Computed values

Sc3RuPt2 (space group C2/m, #12) by r²SCAN+SOC (remark: doubtful: the cells may differ in a second way, such as a distortion that only some of them made, so their differences needn't come from the stated change) -> D(E) averaged from about 0.4 eV below to about 0.4 eV above E_F 0.481 states/eV per atom
Ta (space group Im-3m, #229), under +4.5% shear between [110] and [001] by PBEsol -> D(E) averaged from about 0.2 eV below to about 0.2 eV above E_F 1.362 states/eV per atom, average v_F 5.916 10⁵ m/s, Drude ħω_p (rms average over x, y and z) 9.092 eV, ⟨ρλ⟩ (orientational average) 4.089 10⁻¹⁶ Ω m², σ_shear 3.623 GPa; vs experiment: unstrained Ta (Im-3m): plasma energy 6.2 eV
ScIrPdIn (space group I-4m2, #119) by r2SCAN -> D(E) averaged from about 0.2 eV below to about 0.2 eV above E_F 0.410 states/eV per atom, average v_F 5.889 10⁵ m/s
GaBr2I (space group P63/mmc, #194) by MVS -> hole effective mass (harmonic mean over directions) 1.135 m_e
BaCa3MgTe5 (space group Cm, #8) by PET-OMAD-S+D3(BJ) (machine-learned potential) -> E_form -1.5 eV atom⁻¹
CsDyS2 (space group P63/mmc) by HSE06 -> V/N 29 Å^3/atom
NiCu5Sn2 (space group Amm2, #38) by MACE-MPA-0 (machine-learned potential) -> minimum optical phonon frequency ω_min at the Γ point (imaginary modes negative) 74.20 cm^-1
MoAu (space group Pmmn, #59) by r2SCAN -> V/N 17 Å^3/atom
LaPt3Al2 (space group P6/mmm, #191), under +4.5% shear between [0001] and [11-20] by LDA -> D(E) averaged from about 0.2 eV below to about 0.2 eV above E_F 0.332 states/eV per atom
AlB2-type ScB2 (space group P6/mmm, #191) by PET-OMAD-S (machine-learned potential) -> G_VRH 181.2 GPa, E_Hill 405.8 GPa, C11 472.1 GPa, C12 53.68 GPa, C13 60.22 GPa, C33 328.7 GPa; vs experiment: Young's modulus 480 GPa (experiment quoted from Levchenko et al.)
WO3 (space group P21/c, #14) by PET-OMat-S (machine-learned potential) (remark: doubtful) -> V/N 14 Å^3/atom; vs experiment: WO3 (P4/nmm): volume 13.83 Å³/atom (diffraction)
Hf2TiO6 (space group C2/m) by LDA+U -> E_mix (ref. HfO2 and TiO2, both C2/m) 1.119 meV atom⁻¹
Ti6O (space group P-31m, #162), -1% isotropic strain within the (11-20) plane by PBEsol -> D(E) averaged from about 0.2 eV below to about 0.2 eV above E_F 0.744 states/eV per atom, elastic strain energy 2.236 meV atom⁻¹, mean in-plane normal stress in the tension-positive convention -2.502 GPa
Pb2MgS3 (space group P-3m1, #164) by SCAN (remark: doubtful: it includes the strain energy of another functional's geometry) -> E_form -0.9 eV atom⁻¹
Ag3HF2 (space group P-3m1, #164) by LDA -> E_form -0.7 eV atom⁻¹
Mg2ZnCdSe4 (space group I-4, #82) by vdW-DF-C09 -> electron effective mass m* 0.14 m_e